Simulation summary

Within GFN1-xTB (tight binding), GeSi6C7 in R3m is found to have a volume of 11.4 Å³ per atom. Experimentally, BaO2 (I4/mmm) has a volume of 16.52 Å³/atom (diffraction). Within LAK, BaO₂ (barium peroxide) in Pnma is found to have a volume of 17.2 Å³ per atom. HfGe₂SiO₈ in C2 was studied in DFT-PBE, where its volume equals 18.0 Å³ per atom. Within DFT-PBEsol, Ir₂PtPdSi₄ in Pm (-0.8% biaxial strain in the (001) plane) is found to have a volume of 14.3 Å³ per atom. Within PET-OMat-S (machine-learned potential), SiSn in Imm2 is found to have a volume of 27.9 Å³ per atom. Within PET-OMAD-S+D3(BJ) (machine-learned potential), HfSnO₄ in F-43m is found to have a volume of 29.1 Å³ per atom. FeYAsS in P4/nmm (no spin) was studied in DFT-PBE, where its volume equals 18.1 Å³ per atom. Zn₄SSeTe₂ in R3m was studied in MACE-MPA-0 (machine-learned potential), where its volume equals 25.9 Å³ per atom.